Simulation summary

- orthorhombic Mg1 O8 Sn2 Zn3 (space group Imm2), neutral point defect v_Zn (6-fold site), supercell size: 28 atoms: HISS theoretical widest band gap in the vicinity of the Fermi level 1.919 eV, theoretical E_gap (HOMO-LUMO) 0.372 eV, largest local magnetic moment (spin contribution) 0.551 μB
- Cd2Zn5Te7 (space group R3m), Tl substituting for Cd (site 1 of 2), 1 in 6: PBEsol theoretical widest band gap in the vicinity of the Fermi level 0.452 eV, theoretical E_gap (HOMO-LUMO) 0.000 eV
- RbAuCl4 (space group C2/c), neutral O interstitial, 36-atom cell: DD-RSH-CAM theoretical widest band gap in the vicinity of the Fermi level 4.633 eV, theoretical E_gap (HOMO-LUMO) 4.633 eV [measured: undoped RbAuCl4 (layered ABX4 type, monoclinic, C2/c): optical gap = 2.37 eV (powder absorption spectroscopy)]
- tetragonal Ag2 Al1 Ga1 O4 (space group I-4): DD-RSH-CAM theoretical widest band gap in the vicinity of the Fermi level 3.450 eV, theoretical E_gap (HOMO-LUMO) 3.450 eV
- monoclinic O3 S1 (space group P21/c): MS0 theoretical widest band gap in the vicinity of the Fermi level 6.217 eV, theoretical E_gap (HOMO-LUMO) 6.217 eV
- GeI2 (space group R-3m): HSE06 theoretical widest band gap in the vicinity of the Fermi level 2.583 eV, theoretical E_gap (HOMO-LUMO) 2.583 eV [measured: GeI2 (P-3m1): band gap = 2.59 eV (optical measurement)]
- MgZn2S3 (space group P31m): r²SCAN theoretical widest band gap in the vicinity of the Fermi level 3.026 eV, theoretical E_gap (HOMO-LUMO) 3.026 eV
- GaAl3As3Sb (space group Amm2), Cd substituting for Al (next to 2 As and 2 Sb), 1 in 12: HSE06 theoretical widest band gap in the vicinity of the Fermi level 0.246 eV, theoretical E_gap (HOMO-LUMO) 0.000 eV
- rhombohedral Cd1 Hg3 Te5 Zn1 (space group R3m), point defect Bi_Te (site 4 of 5), 1/20 substitution: HSE06 theoretical widest band gap in the vicinity of the Fermi level 0.301 eV, theoretical E_gap (HOMO-LUMO) 0.000 eV
- orthorhombic Al2 In1 N4 Sc1 (space group Pmm2), neutral point defect In_Al (site 2 of 2), supercell size: 32 atoms: HSE06 theoretical widest band gap in the vicinity of the Fermi level 3.134 eV, theoretical E_gap (HOMO-LUMO) 3.134 eV
- monoclinic Cd1 Mg3 O8 Sn2 (space group C2/m), neutral point defect v_Mg (4-fold site), supercell size: 28 atoms: r²SCAN (remark: doubtful) theoretical widest band gap in the vicinity of the Fermi level 1.672 eV
- orthorhombic S1 Se5 Zn6 (space group Pmm2): AM05 theoretical widest band gap in the vicinity of the Fermi level 1.274 eV, theoretical E_gap (HOMO-LUMO) 1.274 eV
- trigonal As1 Ga2 P1 (space group P3m1), point defect Si_P (site 1 of 2), 1/8 substitution: r²SCAN theoretical widest band gap in the vicinity of the Fermi level 1.157 eV, theoretical E_gap (HOMO-LUMO) 0.000 eV [measured: undoped As1 Ga2 P1 (alloy, F-43m): band gap = 2.0 eV (300 K)]
- orthorhombic Pb3 S4 Sn1 (space group Pmn21): evGW0@r2SCAN theoretical widest band gap in the vicinity of the Fermi level 0.907 eV, theoretical E_gap (HOMO-LUMO) 0.907 eV
- tetragonal B2 N1 P1 (space group P-4m2), neutral point defect P_N, supercell size: 64 atoms: sX-LDA theoretical widest band gap in the vicinity of the Fermi level 1.559 eV, theoretical E_gap (HOMO-LUMO) 1.559 eV
- monoclinic Hg2 Mg2 S5 Zn1 (space group Cm): HSE06 theoretical widest band gap in the vicinity of the Fermi level 2.138 eV, theoretical E_gap (HOMO-LUMO) 2.138 eV